Task: estimate the r2SCAN+rVV10 result for Ga2OSe2 (Cmc21).
Answer: B0 27 GPa

Task: estimate the DFT (r2SCAN) result for NaNiAl4As2 (sodium nickel aluminum arsenide) (R-3m).
Answer: B0 62 GPa

Task: estimate the DFT (r2SCAN) result for Zn2SiAs3 (Imm2).
Answer: B0 71 GPa

Q: What does DFT (r2SCAN) give for G-phase Ni16Ti6Ge7?
A: The B0 is 197 GPa.

Q: What does r2SCAN+rVV10 give for CsNa2Sn3Sb3 (cesium sodium tin antimonide) (P3m1)?
A: The B0 is 26 GPa.

Task: estimate the r2SCAN+rVV10 result for intermetallic Sc2CuZn (Fm-3m).
Answer: B0 91 GPa

Task: estimate the r2SCAN+rVV10 result for CuCrS2 (copper chromium sulfide) (R-3m).
Answer: B0 87 GPa

Task: estimate the DFT (r2SCAN) result for Ca6Ta7N14 (calcium tantalum nitride) (R-3).
Answer: B0 201 GPa

Q: What does DFT (r2SCAN) give for LaPaO4 (lanthanum protactinium oxide) (I41/amd)?
A: The B0 is 194 GPa.

Task: estimate the r2SCAN+rVV10 result for c-BN.
Answer: B0 395 GPa
As measured, BN (F-43m) has a bulk modulus of 400 GPa (zinc blende, Brillouin scattering).

Q: What does DFT (r2SCAN) give for MgHg2 (I4/mmm)?
A: The B0 is 51 GPa.

Q: What does DFT (r2SCAN) give for LiBa3Ru2O9 (lithium barium ruthenium oxide) (Cmcm)?
A: The B0 is 92 GPa.